Computed values

Crystal	Space group	Functional	ΔE<sub>f</sub> [eV atom⁻¹]	measured
O<sub>8</sub>P<sub>2</sub>PbSn	R-3, no. 148	PBEsol	-2.0	-
Y2SnSe	R-3m	r²SCAN	-1.4	-
BiO	R-3m	LDA	-1.1	BiO (R3m): formation enthalpy = -209 kJ/mol (298 K)
Cd2At2IO9(IO3)	P21	r2SCAN+rVV10	-0.7	-
hexagonal RuScSi	-	r2SCAN+rVV10	-1.0	-
GaRhO3	R3c	r²SCAN	-1.5	-
ScAc3O6	R3	r²SCAN	-3.6	-
Br<sub>4</sub>Ge	I-43m, no. 217	r2SCAN+rVV10	-0.6	-
S<sub>4</sub>SbTa<sub>2</sub>	P-3m1, no. 164	r2SCAN+rVV10	-1.0	-
InPd	Pm-3m, no. 221	PBEsol	-0.5	formation enthalpy = -122.8 kJ/mol (powder, 320 K, liquid-tin solution calorimetry)
Cl<sub>3</sub>F<sub>3</sub>Te	R3m, no. 160	r2SCAN+D4	-1.4	-
B<sub>2</sub>BeW<sub>2</sub>	Immm, no. 71	r²SCAN	-0.3	-
IrP<sub>2</sub>Pd<sub>6</sub>Pt<sub>9</sub>	Cm, no. 8	r²SCAN	-0.2	-
CaTl<sub>3</sub>	Pm-3m, no. 221	r²SCAN	-0.3	-
Tl<sub>3</sub>MoO<sub>4</sub>(HSeO<sub>3</sub>)·2H<sub>2</sub>O	P1, no. 1	r2SCAN+rVV10	-1.2	-
RbNa2Ag3As2	R-3m	r2SCAN+rVV10	-0.4	-